First-principles data

We ran DFT (PBEsol) on Zn2Fe8TiHf (P-4m2, No. 115) (2 + 2 superlattice) (remark: doubtful) and found that its atomic volume is 12 Å³ per atom.
We ran DFT (r2SCAN) on Hf4Ir3Rh3 (Cmmm) (1 + 1 superlattice) and found that its atomic volume is 17 Å³ per atom.
We ran DFT (PBEsol) on Ir4CaSr2Ba (Pm, No. 6) (1 + 1 superlattice) and found that its atomic volume is 27 Å³ per atom.
We ran r2SCAN+rVV10 on Ni4MoV (Pmmm, No. 47) (1 + 1 superlattice) and found that its atomic volume is 11 Å³ per atom.
We ran DFT (r2SCAN) on Pt2B (P63/mmc, No. 194) and found that its atomic volume is 13 Å³ per atom.
We ran SevenNet-l3i5 (machine-learned potential) on CrHfCN (I-4m2) (1 + 1 superlattice) and found that its atomic volume is 11 Å³ per atom.
When HgCuZn6Mn2Zr2 (R3m, No. 160) (1 + 1 superlattice) is calculated with DFT (r2SCAN), the atomic volume is 16 Å³ per atom.
When NiCoPt4 (P4/mmm, No. 123) (1 + 1 superlattice) is calculated with DFT-LDA, the atomic volume is 13 Å³ per atom.
We ran DFT (PBEsol) on Ti4CoCuAl4 (P4mm) (2 + 2 superlattice) and found that its atomic volume is 14 Å³ per atom.
When NiCoMo2 (Pmm2, No. 25) is calculated with r2SCAN+rVV10, the atomic volume is 13 Å³ per atom.
When PdIrHf2Si2 (P21/c, No. 14) (2 + 2 superlattice) is calculated with HISS, the atomic volume is 16 Å³ per atom.
When SnS2 (Fd-3m) is calculated with PET-OMat-S (machine-learned potential), the atomic volume is 24 Å³ per atom.
We ran rigid-ion Morse (force field) on MgTiO3 (Cmcm) and found that its atomic volume is 10 Å³ per atom. In experiments on MgTiO3 (R-3), the volume is 10.26 Å³/atom (diffraction).
We ran DFT (PBEsol) on PbSnSb2O4ICl (Amm2, No. 38) (1 + 1 superlattice) (remark: doubtful: it relaxed to a cell whose proportions differ from the given one's by over 8%) and found that its atomic volume is 20 Å³ per atom.
We ran DFT (r2SCAN) on Pb4Ca2Te3Se3 (Pmmm, No. 47) (1 + 1 superlattice) and found that its atomic volume is 32 Å³ per atom.
When Sc3SiS2 (Immm, No. 71) is calculated with HSE12+SOC, the atomic volume is 19 Å³ per atom.
We ran PET-OMat-S (machine-learned potential) on Co2WMoTi2Nb2 (P4mm, No. 99) (1 + 1 superlattice) and found that its atomic volume is 15 Å³ per atom.
When CaSrF4 (P4/mmm, No. 123) (1 + 1 superlattice) is calculated with PET-MAD-S 1.6 (machine-learned potential), the atomic volume is 15 Å³ per atom.
We ran hybrid DFT (HSE06) on InGaP2 (P3m1) (3 + 3 superlattice) and found that its atomic volume is 23 Å³ per atom.
When YBiO3 (P3m1) (1 + 1 superlattice) is calculated with DFT (r2SCAN), the atomic volume is 15 Å³ per atom.
We ran PET-MAD-S 1.6 (machine-learned potential) on AlCsAsH (P3m1, No. 156) and found that its atomic volume is 25 Å³ per atom.
We ran DFT (r2SCAN) on vanadium monoantimonide (VSb) (P6/mmm, No. 191) and found that its atomic volume is 19 Å³ per atom.
We ran EAM (force field) on PtAlMo6 (P-4m2, No. 115) (2 + 2 superlattice) and found that its atomic volume is 16 Å³ per atom.
We ran hybrid DFT (HSE06) on RbBrF (I4/mmm) and found that its atomic volume is 28 Å³ per atom.